DFT results

Compound & Space group & Case & experiment & Theory & Remark & Result \\
\hline
CdPb$_{3}$S$_{3}$Se & R3m, No. 160 & - & - & GGA-PBEsol & - & average volume per atom 24.7 Å³ per atom \\
Ti$_{4}$SnC$_{2}$Se & P$\bar{6}$m2, No. 187 & - & - & TPSS & - & calculated band-gap energy 0.00 eV \\
Nb$_{8}$Cu$_{3}$Ag & I4mm, No. 107 & - & - & r²SCAN & - & longitudinal acoustic velocity (polycrystalline average) 4.978 km s⁻¹; polycrystalline shear wave velocity 1.990 km s⁻¹; θ$_{D}$ from elastic constants 263.5 K \\
BaSrAg & I4mm, No. 107 & - & - & PET-MAD-S 1.6 (machine-learned potential) & - & average volume per atom 40.4 Å³ per atom \\
In$_{4}$AsP$_{3}$ & Cm, No. 8 & fixed In$_{4}$SbP$_{3}$ cell & - & GGA-PBEsol & without LO-TO splitting & top zone-centre optical mode 294 cm⁻¹ \\
MoNi$_{2}$Si$_{2}$ & P4/mbm, No. 127 & - & - & PET-OMat-S (machine-learned potential) & - & heat of formation -0.41 eV atom⁻¹ \\
anatase-type ZrO2 & I41/amd & at 12 GPa & ZrO2 (monoclinic, P21/c) at ambient pressure: smallest direct gap 5.3 eV (electron energy loss spectroscopy) & SCAN & - & calculated smallest direct gap 4.779 eV \\
Zr3S4Te2 & P-3m1 & +0.5% biaxial strain in the (0001) plane & - & r²SCAN+rVV10 & - & a 3.787 angstrom; lattice parameter c 18.60 angstrom; D$_{calc}$ 4.723 g/cm^3; average nearest-neighbor distance 2.644 angstrom; minimum first-shell distance around Te 2.910 angstrom; distance from Te to its farthest first-shell neighbor 2.910 angstrom \\
beta-GaN & - & +1.5% [110]/[001] shear strain & - & r²SCAN & - & E(ε) − E(0) 1.289 meV per atom; shearing stress 2.422 GPa \\
La$_{2}$Cu$_{4}$Zn$_{3}$Hg & C222, No. 21 & - & - & PET-OMat-S (machine-learned potential) & - & VRH shear modulus G 16.00 GPa; Young's modulus E in the Hill approximation 44.73 GPa; ω$_{max}$(Γ) of the simulation cell 203.1 cm⁻¹; mixing energy relative to LaCu$_{2}$Zn$_{2}$ and LaCu$_{2}$Hg$_{2}$ in the I4/mmm structure 2.626 meV per atom; Poisson's ratio ν$_{H}$ in the Hill approximation 0.398; longitudinal acoustic velocity (polycrystalline average) 3.435 km s⁻¹ \\
ScInAl$_{2}$N$_{4}$ & R$\bar{3}$m, No. 166 & (0001) in-plane biaxial strain of -1.2% & - & r²SCAN & - & average volume per atom 9.9 Å³ per atom \\
GeGaSbSe & P3m1, No. 156 & - & - & r²SCAN+D3(BJ) & - & directional harmonic mean hole mass ⟨1/m$_{h}$*⟩⁻¹ 0.258 m₀ \\
NiCu & Pm$\bar{3}$m, No. 221 & - & - & HISS & - & total magnetic moment per atom 0.33 Bohr magnetons per atom \\
AgZr & P$\bar{3}$m1, No. 164 & - & - & HSE & doubtful: it relaxed to a cell whose proportions differ from the given one's by over 8% & calculated band-gap energy 0.00 eV \\
YCuAl & P$\bar{6}$2m, No. 189 & - & - & GGA-PBEsol & - & bulk resistivity at room temperature 26.1 μΩ·cm \\
Rb$_{2}$TeO$_{2}$F$_{4}$ & I4/m, No. 87 & ε_[001] = -1.6%, uniaxial & - & LDA & - & calculated smallest direct gap 3.336 eV \\
Pd$_{2}$AlGa & P4/mmm, No. 123 & - & - & r²SCAN & - & density of electronic states g(E) within roughly 0.2 eV on either side of the Fermi level 0.304 states/eV per atom; mean Fermi velocity ⟨v$_{F}$⟩ 9.955 10⁵ m/s \\
NbPt & P4/nmm, No. 129 & - & - & rSCAN & - & average volume per atom 16.5 Å³ per atom \\
IrPtAl2 & Cmme & - & - & HSE12+SOC & - & calculated band-gap energy 0.00 eV \\
Ga5P2AsSb2 & I-4m2 & - & - & SCAN0 & - & calculated band-gap energy 1.73 eV \\
BaSb$_{2}$O$_{6}$ & P4/mmm, No. 123 & (001) in-plane biaxial strain of -1% & - & vdW-DF-C09 & - & density of electronic states g(E) within roughly 0.2 eV on either side of the Fermi level 0.345 states/eV per atom; E(ε) − E(0) 2.681 meV per atom; mean in-plane stress σ$_{∥}$ (positive = tensile) -2.763 GPa \\
Cd$_{2}$Sn$_{2}$P$_{3}$Sb & C2, No. 5 & (010) in-plane biaxial strain of +3% & - & r²SCAN & - & distance from Cd to its farthest first-shell neighbor 2.818 angstrom; strain component in the direction normal to (010) -3.433 % \\
CaS$_{3}$ & Aea2, No. 41 & (001) in-plane biaxial strain of -2.25% & - & GGA-PBEsol & - & average volume per atom 20.8 Å³ per atom \\
Zr3Nb3SiAs2 & P-62m & - & - & SevenNet-0 (machine-learned potential) & - & VRH shear modulus G 28.90 GPa; Young's modulus E in the Hill approximation 81.08 GPa; single-crystal elastic constant C11 186.9 GPa; single-crystal elastic constant C12 127.5 GPa; single-crystal elastic constant C13 120.3 GPa; single-crystal elastic constant C33 153.2 GPa \\
CaHgF4 & P4/mmm & - & - & LDA & - & mixing energy relative to CaF$_{2}$ and HgF$_{2}$ in the Fm$\bar{3}$m structure 3.620 meV per atom \\
TiAu$_{2}$ & I4/mmm, No. 139 & ε_[100] = +0.8%, uniaxial & - & r²SCAN & without LO-TO splitting & top zone-centre optical mode 220 cm⁻¹ \\
alpha-MnSe & Fm-3m & - & volume 20.66 Å³/atom (diffraction) & LDA & not the ground state & average volume per atom 16.7 Å³ per atom \\
Ba$_{2}$Ag$_{2}$AsP & P$\bar{6}$m2, No. 187 & - & - & PET-MAD-S 1.6 (machine-learned potential) & - & lowest Γ-point phonon frequency excluding acoustic modes (imaginary reported as negative) 69.07 cm⁻¹ \\
SiBr$_{2}$Cl & C2/m, No. 12 & under an applied pressure of 0.5 GPa & - & HSE06+D3 & - & calculated smallest direct gap 5.443 eV \\
CaF2-type PtAl$_{2}$ & - & - & band gap 0 eV (a metal, no gap) & rev-vdW-DF2 & - & calculated band-gap energy 0.00 eV \\
Pb$_{3}$STe$_{2}$ & P$\bar{3}$m1, No. 164 & - & - & r²SCAN+rVV10 & - & average volume per atom 31.3 Å³ per atom \\
AlGaV2O8 & Cm & - & - & r²SCAN+rVV10 & - & mixing energy relative to AlVO$_{4}$ and GaVO$_{4}$ in the C2/m structure 5.110 meV per atom \\